{"formula": "Mg2Cd2CoCu3", "sg": "P4/mmm", "case": "2 + 2 superlattice", "xc": "DFT (LDA)", "remark": "doubtful", "polycrystalline shear wave velocity [km/s]": 2.134, "elastic Debye temperature θ_D [K]": 295.2}
{"formula": "InPdCoTi", "sg": "#129", "xc": "PET-OMat-S (machine-learned potential)", "shear modulus (VRH average) [GPa]": 44.46, "VRH-averaged elastic modulus E [GPa]": 120.5, "elastic stiffness coefficient c11 [GPa]": 176.8, "elastic stiffness coefficient c12 [GPa]": 97.12, "elastic stiffness coefficient c13 [GPa]": 136.4, "elastic stiffness coefficient c33 [GPa]": 181.5}
{"formula": "Al2Ga2N2PAs", "sg": "Amm2", "case": "1 + 1 superlattice", "xc": "r2SCAN+rVV10", "R at 589 nm [%]": 23.75, "n at 589 nm": 2.877, "optical constant k at λ = 589 nm": 0.245, "optical constant k at λ = 193 nm": 2.423}
{"formula": "ordered Sr0.5Ca0.5AuZn", "sg": "#26", "case": "1/1 superlattice", "xc": "DFT-PBEsol", "atomic volume [A^3/atom]": 22}
{"formula": "NiPtIr2", "sg": "#119", "xc": "HSE12s+SOC", "calculated band-gap energy [eV]": 0.0}
{"formula": "ordered CuCNSe0.5S0.5", "sg": "#7", "case": "2/2 superlattice", "xc": "PET-OMAD-S (machine-learned potential)", "atomic volume [A^3/atom]": 18}
{"formula": "VNbC2", "sg": "#59", "case": "4/4 superlattice", "xc": "HISS", "atomic volume [A^3/atom]": 10}
{"formula": "VBi2SbO8", "sg": "#82", "case": "1/1 superlattice", "xc": "WC", "remark": "doubtful: it includes the strain energy of another functional's geometry", "formation energy [eV atom⁻¹]": -1.6}
{"formula": "ordered Ta0.5Nb0.5V2", "sg": "#216", "xc": "OFR2", "formation energy [eV atom⁻¹]": -0.1}
{"formula": "GaInSSe2", "case": "nanosheet, two monolayers stacked with a 180° twist, selenium above indium", "xc": "DFT (LDA)", "remark": "doubtful: the k-mesh, or the interpolation on it, may be too coarse", "vacuum work function [eV]": 4.5}
{"formula": "MnCaAsH", "sg": "#129", "xc": "DFT-PBEsol", "density of states N(E) averaged over approximately E_F ± 0.4 eV [states/eV per atom]": 0.401, "spin polarisation in the vicinity of the Fermi level [%]": -25.72, "max. atomic spin moment m_s [Bohr magnetons]": 1.777}
{"formula": "Pb2H2O2ClBr", "sg": "P3m1", "xc": "MACE-MPA-0 (machine-learned potential)", "formation energy [eV atom⁻¹]": -1.2}
{"formula": "NbTaTi2C3", "sg": "#8", "case": "1/1 superlattice", "xc": "PET-OMAD-S (machine-learned potential)", "formation energy [eV atom⁻¹]": -0.8}
{"formula": "ScAlTe2", "sg": "P-3m1", "case": "4 + 4 superlattice", "xc": "DFT-PBEsol", "calculated band-gap energy [eV]": 0.0}
{"formula": "KAuCl4 (potassium tetrachloroaurate)", "sg": "#15", "lab value": "KAuCl4 (P21/c): formation enthalpy = -609 kJ/mol (isoperibol solution calorimetry)", "xc": "DFT-HSE06", "formation energy [eV atom⁻¹]": -1.0}
{"formula": "KBaSb", "sg": "P63/mmc", "xc": "DFT-PBEsol", "atomic volume [A^3/atom]": 37}